Q: What does DFT (r2SCAN) give for NiRu (R-3m)?
A: The volume is 12.2 Å³/atom.

Task: estimate the MEAM (force field) result for Pt3Al7 (Im-3m) (ε_biax = -3% in the (110) plane, all other strains zero) (remark: doubtful: the cells may differ in a second way, such as a distortion that only some of them made, so their differences needn't come from the stated change).
Answer: energy relative to the unstrained cell -79.80 meV/atom and mean in-plane stress, positive in tension -2.777 GPa

Q: What does DFT-PBEsol give for Ni4CuAl3 (P4/mmm)?
A: The density is 6.860 g/cm³, the mean distance to the nearest neighbour is 2.459 Å, the lattice constant a is 5.620 Å, the lattice constant c is 2.906 Å and the mean distance from the Cu site to its 8 nearest neighbours is 2.468 Å.

Task: estimate the DFT-PBEsol result for Ag2BiS3 (P2_1/c).
Answer: formation energy -0.15 eV/atom

Task: estimate the LAK result for ordered W0.5Mo0.5N (Pmc2_1) (ε_biax = -3% in the (100) plane).
Answer: calculated band gap 0.00 eV

Q: What does PBE+D3(BJ) give for ordered In0.5Ga0.5Te (R3m)?
A: The formation energy is -0.27 eV/atom.

Task: estimate the DFT-PBE result for 2H-ZnS (+1.5% [1-100] uniaxial strain).
Answer: hole mass (harmonic mean over directions) 0.463 m_e, energy relative to the unstrained cell 1.096 meV/atom and uniaxial stress, positive in tension 1.317 GPa
When unstrained ZnS (P63mc) is measured, the hole mass is 1.4 m_e (along c, top).

Q: What does GFN1-xTB (tight binding) give for ordered Al0.5Ga0.5P (P-4m2)?
A: The elastic constant C44 is 41.48 GPa, the Poisson's ratio (Hill average) is 0.294, the Vickers hardness (empirical estimate) is 5.033 GPa, the longitudinal speed of sound in a polycrystal is 6.170 km/s, the transverse speed of sound in a polycrystal is 3.334 km/s and the elastic Debye temperature is 395.6 K.

Q: What does DFT (r2SCAN) give for KSrCO3F (P-6m2) (+0.75% uniaxial strain along [0001])?
A: The calculated band gap is 4.70 eV.
As measured, unstrained KSrCO3F (P-6m2) has an optical gap of 6.36 eV (single crystal, UV transmission cut-off wavelength).

Task: estimate the DFT-PBE result for Ru2PtNi (P2/m) (at 6 gigapascals).
Answer: volume 13.3 Å³/atom

Q: What does TPSS give for Mn3AlC (Pm-3m) (ferromagnetic configuration)?
A: The net magnetic moment is 0.79 μB/atom.
When Mn3AlC (Pm-3m) is measured, the saturation moment per atom is 0.756 μB.

Task: estimate the DFT-PBE result for Ag4AsI (I4/mmm).
Answer: formation energy 0.24 eV/atom

Q: What does DFT-PBEsol give for Sc2GeSiO7 (Cm)?
A: The volume is 11.9 Å³/atom.

Task: estimate the optB88-vdW result for monoclinic InSe (C2/m).
Answer: calculated smallest direct gap 1.064 eV
In the lab, InSe (hexagonal layered) shows a smallest direct gap of 1.4 eV.

Q: What does DFT (r2SCAN) give for Cs2CrMnF10 (Pmc2_1)?
A: The net magnetic moment is 0.00 μB/atom.

Task: estimate the HSE06@PBE result for corundum-type In2O3 (R-3c) (ε_biax = +3.6% in the (0001) plane).
Answer: calculated band gap 1.92 eV
Experiment gives unstrained In2O3 (corundum (α), R-3c) an optical gap of 3.7 eV.